## TiSnTaS6 (P3m1), -0.5% uniaxial strain along [11-20]
optB88-vdW results
density of electronic states g(E) within roughly 0.2 eV on either side of the Fermi level: 0.308 states/eV per atom
strain energy: 0.174 meV atom⁻¹
uniaxial tensile stress (negative in compression): -0.680 GPa

## orthorhombic Ga2AlN2P (Imm2, orthorhombic)
B1WC results
energy at which optical absorption first reaches 10 per micrometre: 3.872 eV
power reflection coefficient at 589 nm: 20.45 %
refractive index n (λ = 589 nm): 2.651
extinction coefficient k at 589 nm: 0.020
refractive index n (λ = 193 nm): 2.939
extinction coefficient k at 193 nm: 1.895

## tetragonal Co5Ni2 (I4/mmm, tetragonal), external pressure of 2 GPa
PET-OMat-S (machine-learned potential) results
average volume per atom: 11 Å³/atom

## orthorhombic Mg2HfZrRh2Ga2 (Fmm2, orthorhombic)
BEEF-vdW results
remark: doubtful
energy relative to the P-4m2 ordering with 100% unlike pairs: 24.12 meV atom⁻¹

## orthorhombic Zr4N3O (Cmmm, orthorhombic)
PBEsol results
formation enthalpy: -2.1 eV/atom

## LaOs2Ge2 (I4/mmm)
r2SCAN results
single-crystal elastic constant C33: 189.5 GPa
single-crystal elastic constant C44: 70.65 GPa
Hill-averaged Poisson ratio: 0.283
longitudinal sound velocity vl (polycrystalline): 4.396 km s⁻¹
transverse wave speed cT in a polycrystalline solid: 2.417 km s⁻¹
Debye temperature from elastic constants: 301.2 K

## La2Pd4Pt2Si (C2/m)
PBEsol results
density of electronic states g(E) within roughly 0.2 eV on either side of the Fermi level: 0.400 states/eV per atom

## orthorhombic SrPbHf2O6 (Imm2, orthorhombic), +1.5% isotropic strain within the (100) plane
PBEsol results
median photon energy hν for optical transitions: 6.662 eV
strain energy: 5.921 meV atom⁻¹
average in-plane stress (tensile positive): 4.790 GPa

## tetragonal CrCo4Ga3 (P4/mmm, tetragonal), external pressure of 4 GPa
LDA results
average volume per atom: 11 Å³/atom

## C4H12CuN2O4 (P21/c)
PBEsol+D3(BJ) results
largest on-site spin moment: 0.554 Bohr magnetons

## orthorhombic Ca2Ag (Pnma, orthorhombic)
PET-OMAD-S (machine-learned potential) results
GH: 12.17 GPa
aggregate Young's modulus Y (VRH): 31.43 GPa
E − E(I4/mcm): 26.78 meV atom⁻¹
Hill-averaged Poisson ratio: 0.291
longitudinal sound velocity vl (polycrystalline): 3.558 km s⁻¹
transverse wave speed cT in a polycrystalline solid: 1.930 km s⁻¹

## monoclinic C5H5BO4 (P21/c, monoclinic)
HSE06+D3(BJ) results
average volume per atom: 10 Å³/atom
lab value: volume = 10.04 Å³/atom (100 K, diffraction)

## monoclinic Rb2PuO2Cl4 (C2/m, monoclinic), +2.4% isotropic strain within the (001) plane
CHGNet 0.3.0 (machine-learned potential) results
strain energy: 1.995 meV atom⁻¹
average in-plane stress (tensile positive): 0.430 GPa

## tetragonal UFeGa5 (P4/mmm, tetragonal), +3% uniaxial deformation along [110]
PBEsol results
remark: doubtful
density of electronic states g(E) within roughly 0.2 eV on either side of the Fermi level: 0.880 states/eV per atom
DOS spin polarization near EF: 6.63 %
largest on-site spin moment: 1.282 Bohr magnetons
strain energy: 6.786 meV atom⁻¹
uniaxial tensile stress (negative in compression): 4.159 GPa

## trigonal Mg3Pd4Ga2 (P-3m1, trigonal), -1.2% isotropic strain within the (0001) plane
PBEsol results
computed electronic band gap: 0.0 eV

## FeCo3Pt (P21/m), +0.75% biaxial strain in the (001) plane
PBEsol results
lattice constant a: 5.718 Å
unit-cell edge length b: 3.624 Å
c: 5.668 Å
crystallographic density Dx: 12.09 g/cm^3
average distance from each atom to its closest neighbor: 2.437 Å
shortest Co nearest-neighbour distance: 2.406 Å

## CaY3Al8 (R3m), -2% biaxial strain in the (0001) plane
AM05 results
density of electronic states g(E) within roughly 0.4 eV on either side of the Fermi level: 0.540 states/eV per atom

## InSeI (P3m1), on the lattice of InSeBr
r2SCAN+D3(BJ) results
hole effective mass mh* harmonically averaged over directions: 0.580 m0

## trigonal Hf6C2B (P-31m, trigonal), ordering with P-31m symmetry, 67% of pairs unlike
r2SCAN results
lattice constant a: 5.731 Å
c: 5.329 Å
crystallographic density Dx: 12.11 g/cm^3
average distance from each atom to its closest neighbor: 2.279 Å

## orthorhombic ZrNb (Pmm2, orthorhombic)
HSE06 results
average volume per atom: 20 Å³/atom

## cubic TaNi7 (Fm-3m, cubic), +3% uniaxial deformation along [110]
PBEsol+SOC results
net spin moment: 0.1 μB per atom

## Mg4BC (P-3m1), P-3m1 order with 100% unlike pairs
PBEsol+D3 results
remark: doubtful: it includes the strain energy of another functional's geometry
energy difference ΔE with respect to the P3m1 ordered configuration: 0.050 meV atom⁻¹

## stannite BeCu2SnS4
SevenNet-0 (machine-learned potential) results
average volume per atom: 19 Å³/atom

## monoclinic AgAlSiTe2Se2 (C2, monoclinic), ordering with C2 symmetry, 33% of pairs unlike
PBEsol results
computed electronic band gap: 1.1 eV